crystal  space group  case  method  remark  result  experiment
RbKScF5  No. 47  -  HISS+SOC  -  calculated Eg (direct) 9.551 eV  -
RbAgH2I4  No. 23  -  MN12-SX  -  calculated Eg (direct) 3.354 eV  -
CuAu-ordered AgInSe2  P-4m2  -  SCAN  doubtful: the gap is so narrow that the bands may be crossed or inverted  calculated Eg (direct) 0.099 eV  AgInSe2 (I-42d): band gap 1.18 eV
KGaSe2  No. 15  -  hybrid DFT (HSE06)  -  calculated Eg (direct) 3.427 eV  -
PbHfO3  No. 160  biaxially strained by -1.5% in the (0001) plane  DFT (PBEsol)  -  calculated Eg (direct) 2.915 eV  unstrained PbHfO3 (perovskite, Pbam): band gap 3.4 eV (optical measurement)
beta-BaZrF6  -  biaxially strained by +3% in the (001) plane  DD-r2SCANH  -  calculated Eg (direct) 11.76 eV  -
beta-PtO2  Pnnm  -4.5% uniaxial strain along [001]  DD-r2SCANH  -  calculated Eg (direct) 1.683 eV  -
YScIn2N4  No. 99  uniaxially strained by -1% along [001]  hybrid DFT (HSE06)  -  calculated Eg (direct) 1.748 eV  -
kesterite-type Cu2ZnGeS4  -  -  DD-RSH-CAM  -  calculated Eg (direct) 2.370 eV  band gap 2.25 eV (single crystal, spectroscopic ellipsometry at room temperature)
K2LiNbO4  No. 82  -  HISS+SOC  -  calculated Eg (direct) 6.925 eV  -
LiF  No. 194  -  mBEEF  -  calculated Eg (direct) 8.974 eV  LiF (Fm-3m): band gap 13.7 eV (single crystal, direct)
K3GeSe3  C2/m  -  AK13  -  calculated Eg (direct) 2.751 eV  -
Sr2AuN  No. 166  -  r2SCAN0  -  calculated Eg (direct) 2.296 eV  -
NaAuS3  No. 15  -  DFT (LDA)  -  calculated Eg (direct) 1.687 eV  -
beta-BeO  -  (100) in-plane biaxial strain of +2.4%, no out-of-plane cell relaxation  RS-DDH  -  calculated Eg (direct) 10.09 eV  unstrained BeO (P63mc): band gap 10.6 eV
LuSnSbTe4  No. 160  -  hybrid DFT (HSE06)  -  calculated Eg (direct) 0.768 eV; direction-averaged hole mass mh (harmonic mean) 0.367 mₑ  -
Mg2ZnTe3  Cc  -  ωB97X  -  calculated Eg (direct) 7.000 eV  -
BaGeTe2  No. 166  -  DFT (LDA)  -  calculated Eg (direct) 1.604 eV  -
Mg3BN3  No. 123  input structure in space group P4/mmm  rSCAN  -  calculated Eg (direct) 0.869 eV  -
YScCS  No. 164  -  DFT (r2SCAN)  -  calculated Eg (direct) 0.571 eV  -
Na2Au2SnPbO4  No. 5  lattice parameters set to Ag2Au2SnPbO4 values  hybrid DFT (HSE06)  -  calculated Eg (direct) 2.258 eV  -
H4SnNCl3  R3  -  DD-r2SCANH  -  calculated Eg (direct) 4.867 eV  -
ordered Mg0.5Zn0.5O  No. 160  (0001) in-plane biaxial strain of -1.5%, no out-of-plane cell relaxation  hybrid DFT (HSE06)  -  calculated Eg (direct) 3.250 eV  Mg0.5Zn0.5O (alloy, P63mc): band gap 4.5 eV (film)
MgZn2S2Te  No. 44  uniaxially strained by -1.6% along [100]  GLLB-SC  -  calculated Eg (direct) 2.267 eV  -